In2TeSe (P-6m2), zinc-on-indium substitution (next to 1 In and 3 Te), 1 of 16 replaced
functional: r²SCAN+D3(BJ)
lattice parameter along the a axis: 4.183 Å
c lattice constant: 16.89 Å
avg. dopant–NN distance (4 neighbors): 2.623 Å
volumetric strain based on volume per atom: -2.045 %

HgZn5S4Se2 (P1), neutral mercury-on-sulfur antisite defect (site 1 of 4), 24-atom simulation cell, with respect to the elemental phases
functional: DFT-r2SCAN
E_form: 4.56 eV

CsBr2 (I4/mmm), (100) surface, 12.2 Å film
functional: HLE17
E_vac − E_VBM: 6.45 eV

Ni5GeAs2 (Immm), (001) surface, slab thickness = 5.6 Å
functional: HISS
average DOS within approximately ±0.2 eV of the Fermi level: 0.491 states/eV per atom

Hf5C4N (C2/m)
functional: DFT-r2SCAN
E_f: -1.34 eV atom⁻¹

Si4AsN3O2 (P1)
functional: B3LYP
strong-absorption onset (α = 10 μm⁻¹): 5.578 eV
reflectance at 589 nm: 11.59 %
refractive index at a wavelength of 589 nm: 2.032
extinction coefficient k at 589 nm: 0.000
refractive index at a wavelength of 193 nm: 2.585
extinction coefficient k at 193 nm: 0.509

YSeO3F (P21/c), H substituting for O (3-fold site), 1 in 12
functional: DFT-r2SCAN
total spin magnetic moment of the cell: 1 μ_B

Ga3AlN4 (R3m), (11-20) surface, slab thickness = 6.3 Å
functional: DFT-r2SCAN
calculated energy band gap: 2.19 eV
experiment: Al0.25Ga0.75N (alloy): optical gap = 4.2 eV (film, nanostructure, 10 K, approximate absorption edge, waveguide layer in GaN quantum dot heterostructure, photoluminescence excitation)

LaPtInGa2 (P4/nmm), neutral platinum-on-lanthanum antisite defect, 30-atom simulation cell, with respect to the elemental phases
functional: DFT-HSE06
remark: doubtful: it includes the strain energy of another functional's geometry
E_form: 3.95 eV

VAu3 (P4/nmm)
functional: SevenNet-l3i5 (machine-learned potential)
remark: doubtful: it relaxed to a cell whose proportions differ from the given one's by over 8%
E_f: 0.01 eV atom⁻¹

Zr2Pt2AlBi (I-42d), (110) surface, slab thickness = 6.7 Å
functional: DFT-HSE06
calculated energy band gap: 0.00 eV

Mg2Ga4SnGeN8 (Amm2)
functional: PET-OMat-S (machine-learned potential)
Debye temperature (elastic): 569.6 K

Sc3GaCN (P-3m1)
functional: DFT-PBEsol
average DOS within approximately ±0.4 eV of the Fermi level: 0.608 states/eV per atom

NaBaTa2O6 (Cmmm), neutral O vacancy (site 2 of 2), 30-atom cell, from the pure elements
functional: MACE-MPA-0 (machine-learned potential)
E_form: 6.59 eV

HgZnC4N4S4 (P1), phosphorus-on-sulfur substitution, 1 of 8 replaced
functional: r²SCAN+D3(BJ)-ATM
remark: doubtful: the cell isn't fully relaxed
total spin magnetic moment of the cell: 1 μ_B
largest local magnetic moment (spin contribution): 0.226 μ_B

Tl3TaS3Se (R3m), neutral vacancy on the sulfur sublattice, 32-atom supercell
functional: DFT-r2SCAN
mean outward displacement of first-shell atoms from the defect site: 0.307 Å
displacement d_max of the most displaced host atom: 0.748 Å

scheelite-type yttrium orthovanadate (I4_1/a), nickel-on-vanadium substitution, with 10% nickel
functional: DFT-HSE06
lattice parameter along the a axis: 5.018 Å
c lattice constant: 11.21 Å

Y3Rh2Au3 (P-62m)
functional: DFT-PBEsol
average DOS within approximately ±0.2 eV of the Fermi level: 0.469 states/eV per atom
G_VRH: 39.33 GPa
Hill-averaged Young's modulus: 106.0 GPa
second-order elastic constant C11: 175.8 GPa
second-order elastic constant C12: 100.5 GPa
second-order elastic constant C13: 90.35 GPa

WTiSi2C4 (P3m1), (11-20) surface, slab thickness = 4.7 Å
functional: DFT-PBEsol
surface energy: 2.28 J/m^2

Ge2SbS3 (P-1), neutral vacancy on the sulfur sublattice (next to 1 Ge and 2 Sb), 36-atom simulation cell, with respect to the elemental phases
functional: DFT-HSE06
remark: doubtful: it includes the strain energy of another functional's geometry
E_form: 1.27 eV

Y2Cu3GaGe4 (C222), Li substituting for Cu (4-fold site), 1 in 9
functional: r²SCAN+SOC
average DOS within approximately ±0.4 eV of the Fermi level: 0.196 states/eV per atom

Al2PN (P4/mmm)
functional: DFT-PBEsol
calculated energy band gap: 0.00 eV

La2Pd2Ge, (100) film, about 11 Å thick (on the ordered crystal's own axes), with Y for the outermost La
functional: DFT-HSE06
average DOS within approximately ±0.2 eV of the Fermi level: 0.434 states/eV per atom

stannite-type copper cadmium tin selenide, manganese-on-copper substitution, with 10% manganese
functional: HISS
remark: doubtful: the moment doesn't fit the electron count, so bands are partly filled on this k-mesh
calculated largest eigenvalue gap in the neighborhood of the Fermi level: 1.042 eV
calculated E_gap (HOMO-LUMO): 0.000 eV
total spin magnetic moment of the cell: 4.75 μ_B
largest local magnetic moment (spin contribution): 4.584 μ_B
experiment: undoped Cu2CdSnSe4 (I-42m): band gap = 0.96 eV

zincblende boron nitride, manganese-on-boron substitution, 1 of 27 replaced
functional: DD-RSH-CAM
calculated E_gap (HOMO-LUMO): 1.541 eV
total spin magnetic moment of the cell: 4 μ_B

Y5AuCu4 (P4/mmm)
functional: MACE-MPA-0 (machine-learned potential)
G_VRH: 34.90 GPa
Hill-averaged Young's modulus: 90.08 GPa
second-order elastic constant C11: 112.9 GPa
second-order elastic constant C12: 51.25 GPa
second-order elastic constant C13: 51.76 GPa
second-order elastic constant C33: 110.4 GPa

MoRu3Ge4 (R3)
functional: DFT-PBEsol
atomic volume: 14.3 Å^3/atom

ScCuB (Cmcm), (100) surface, 6.8 Å film
functional: DFT-PBEsol
average DOS within approximately ±0.2 eV of the Fermi level: 0.679 states/eV per atom

FeB4 (iron tetraboride) (Pnnm)
functional: DFT-PBEsol
atomic volume: 7.0 Å^3/atom
experiment: volume = 7.28 Å³/atom (diffraction)

V2TiMoS8 (Pmm2), Cd substituting for V (site 2 of 2), 1 in 4
functional: DFT (LDA)
remark: doubtful: it includes the strain energy of another functional's geometry
substitution energy E_sub: 5.41 eV

AgH3NBr (P2_1/m), (010) surface, slab thickness = 14.8 Å
functional: rev-vdW-DF2
remark: doubtful: it includes the strain energy of another functional's geometry
surface energy: 0.18 J/m^2

tetragonal SrNbO3, (100) surface, slab thickness = 8.5 Å
functional: DFT-r2SCAN
average DOS within approximately ±0.2 eV of the Fermi level: 0.387 states/eV per atom